DFT-r2SCAN run on Cu9O2(PO4)4(OH)2 in P-1, #2 finished: current spin polarization along the optimal direction = 0.0 %, maximum altermagnetic spin splitting = 0.00 eV, average AM spin splitting = 0.000 eV
DFT-r2SCAN run on AgFe3CrSe5 in Cm finished: formation enthalpy = -0.38 eV per atom
r2SCAN+rVV10 run on LuMg2AlTe5 in R-3m finished: calculated density = 5.51 g/cm³, decomposition energy (negative if stable) = 44 meV per atom, atomisation energy per atom = 3.72 eV per atom
a learned potential, on a structure that the potential relaxed and DFT didn't run on Er4Au in P-42_1c, #114 finished: MLIP-relaxed volume (no DFT relaxation) = 27.60 Å3/atom, MLIP formation energy (MLIP-relaxed structure, no DFT relaxation) = -0.248 eV per atom, MLIP energy above competing phases (MLIP-relaxed structure, no DFT relaxation) = 126 meV per atom
DFT-r2SCAN run on Li2AgCuO2 in Fmmm, #69 finished: volume per atom = 12.2 Å3/atom
DFT-r2SCAN run on CsCl-type PdCu finished: incompressibility = 174 GPa
DFT-r2SCAN run on EuPtN in P4_2/mmc, #131 finished: formation enthalpy = -0.91 eV per atom
DFT-r2SCAN run on CoNiGa2Ge in P3m1, #156 finished: formation enthalpy = -0.25 eV per atom
DFT-r2SCAN run on Tl3TaS4 in R32, #155 finished: net magnetization = 0.00 Bohr magnetons per atom
DFT-r2SCAN run on Li3NbO4 in Cmcm, #63 finished: shear modulus = 21.5 GPa, elastic modulus (E) = 58 GPa
DFT-r2SCAN run on LaBiCu2S4 in P2_1, #4 finished: formation enthalpy = -1.00 eV per atom
PBE force theorem run on Cr2SbAsO6 in R3, #146, transition: Curie finished: Curie–Weiss temperature from the magnetic force theorem = -589 K, energy width of the spin-wave dispersion within the force-theorem approach = 102 meV
r2SCAN+rVV10 run on SiAs2 in P-3m1, #164 finished: volume per atom = 22.2 Å3/atom; vs measured: SiAs2 (Pa-3): volume 18.21 Å³/atom (diffraction)
DFT-r2SCAN run on MgAl2Se4 in Fd-3m finished: net magnetization = 0.00 Bohr magnetons per atom
r2SCAN+U run on InVF6 in Imma, #74 finished: volume per atom = 19.4 Å3/atom
DFT-r2SCAN run on elpasolite Cs2KEuF6 finished: largest atom-resolved magnetic moment = 5.87 μB, magnetisation μ_0M = 0.32 T, E(lowest non-FM order) − E(FM) = 0.0 meV per magnetic atom